Calculated properties

| Crystal | Symmetry | System | Theory | Result | experiment |
|---|---|---|---|---|---|
| Ba₂ZrTiO₆ | Amm2, no. 38 | - | SevenNet-l3i5+D3(BJ) (machine-learned potential) | volume 14.3 Å³ per atom | - |
| Sc₂GaN₃ | P-3m1, no. 164 | - | GW (G₀W₀@PBE) | calculated band gap 1.86 eV | - |
| ZrSi₄GeN₈ | I-4, no. 82 | -0.8% biaxial strain in the (001) plane | PBE | E(ε) − E(0) 0.949 meV per atom; mean biaxial stress (tension positive) -1.747 GPa | - |
| PbTiO₃ | R3m, no. 160 | - | PBEsol | enthalpy of formation -2.39 eV per atom | PbTiO3 (P4mm): formation enthalpy = -1194 kJ/mol (298 K, Kubaschewski's thermochemical tables) |